## CdZnW$_{2}$O$_{8}$ [P2, no. 3], $\mathrm{v_{W}}^{0}$ center (6-fold site), supercell of 24 atoms
DFT (PBEsol) results
computed largest gap near E$_{F}$: 2.035 eV
computed energy of the lowest unoccupied state relative to the highest occupied state: 0.000 eV

## AlBAs2 [R3m], Si substituting for B, 1 in 7
rSCAN results
computed largest gap near E$_{F}$: 0.540 eV
computed energy of the lowest unoccupied state relative to the highest occupied state: 0.000 eV

## Mg$_{2}$CdO$_{3}$ [I4/mmm, no. 139], $\mathrm{v_{O}}^{0}$ center (next to 4 Cd and 2 Mg), supercell of 30 atoms
HSE06@PBE results
computed largest gap near E$_{F}$: 2.382 eV
computed energy of the lowest unoccupied state relative to the highest occupied state: 2.382 eV

## CaCuF$_{4}$ [I4/mcm, no. 140]
LDA+U results
remark: doubtful
computed largest gap near E$_{F}$: 2.565 eV

## Mo$_{2}$S$_{2}$SeTe [P3m1, no. 156]
r2SCAN meta-GGA results
computed largest gap near E$_{F}$: 0.490 eV
computed energy of the lowest unoccupied state relative to the highest occupied state: 0.490 eV

## Ba$_{2}$ZrSnO$_{6}$ [P4/mmm, no. 123], $\mathrm{v_{O}}^{0}$ center (next to 2 Sn), supercell of 30 atoms
DFT (PBEsol) results
computed largest gap near E$_{F}$: 1.756 eV
computed energy of the lowest unoccupied state relative to the highest occupied state: 1.756 eV
observed: undoped BaZr0.5Sn0.5O3 (alloy, Pm-3m): band gap = 4.2 eV (UV-vis diffuse reflectance at room temperature)

## Li$_{2}$ZrTeO$_{6}$ [R3, no. 146], $\mathrm{Nb_{Te}}$ center, 1/4 substitution
DFT (PBEsol) results
computed largest gap near E$_{F}$: 2.520 eV
computed energy of the lowest unoccupied state relative to the highest occupied state: 0.000 eV
observed: undoped Li2ZrTeO6 (R3): band gap = 4.08 eV

## GaScAl2O6 [Imm2], P substituting for O (next to 2 Al and 1 Sc), 1 in 24
HSE06 hybrid DFT results
computed largest gap near E$_{F}$: 1.775 eV
computed energy of the lowest unoccupied state relative to the highest occupied state: 1.775 eV
net magnetic moment of the simulation cell (spin only): 1 μ_B
highest spin moment of any atom: 0.312 μ_B

## ZrSSe [C2/m, no. 12], $\mathrm{P_{S}}$ center, 1/12 substitution
r2SCAN+D3(BJ) results
computed largest gap near E$_{F}$: 0.785 eV
computed energy of the lowest unoccupied state relative to the highest occupied state: 0.000 eV
observed: ZrSSe (P-3m1): band gap = 1.46 eV (single crystal, n-type, approximate)

## willemite-II silicon nitride, $\mathrm{N_{i}}^{0}$ center, supercell of 28 atoms
DFT (PBEsol) results
computed largest gap near E$_{F}$: 2.025 eV
computed energy of the lowest unoccupied state relative to the highest occupied state: 0.106 eV
observed: undoped Si3N4 (amorphous): band gap = 5.0 eV (stoichiometric)

## tungsten sulfoselenide (WSeS) [P$\bar{6}$m2, no. 187], $\mathrm{v_{S}}^{0}$ center (site 2 of 2), supercell of 36 atoms
vdW-DF-C09 results
computed largest gap near E$_{F}$: 0.339 eV
computed energy of the lowest unoccupied state relative to the highest occupied state: 0.339 eV
observed: WSeS (P3m1): optical gap = 1.84 eV (film, 1 layer, photoluminescence band centre)

## HfSnO$_{4}$ [P$\bar{4}$2$_{1}$m, no. 113], $\mathrm{v_{Hf}}^{0}$ center, supercell of 48 atoms
PBE0 results
computed largest gap near E$_{F}$: 2.755 eV
computed energy of the lowest unoccupied state relative to the highest occupied state: 1.159 eV
net magnetic moment of the simulation cell (spin only): 4 μ_B
highest spin moment of any atom: 0.744 μ_B

## ReAg$_{2}$Cl$_{6}$ [R$\bar{3}$, no. 148], $\mathrm{v_{Ag}}^{0}$ center, supercell of 36 atoms
DFT (PBEsol) results
remark: not the ground state
computed largest gap near E$_{F}$: 0.502 eV
computed energy of the lowest unoccupied state relative to the highest occupied state: 0.000 eV

## Al$_{2}$AsP [P$\bar{4}$m2, no. 115], $\mathrm{As_{P}}^{0}$ center, supercell of 32 atoms
HSE06 hybrid DFT results
computed largest gap near E$_{F}$: 1.957 eV
computed energy of the lowest unoccupied state relative to the highest occupied state: 1.957 eV

## K$_{3}$B$_{2}$Ta$_{2}$NbO$_{12}$ [Amm2, no. 38], $\mathrm{v_{O}}^{0}$ center (site 4 of 7), supercell of 40 atoms
PW91 results
computed largest gap near E$_{F}$: 2.474 eV
computed energy of the lowest unoccupied state relative to the highest occupied state: 0.000 eV

## H$_{6}$AlO$_{4}$Cl [C2/c, no. 15], $\mathrm{Cu_{i}}^{0}$ center, supercell of 48 atoms
r2SCAN meta-GGA results
computed largest gap near E$_{F}$: 1.095 eV
computed energy of the lowest unoccupied state relative to the highest occupied state: 0.697 eV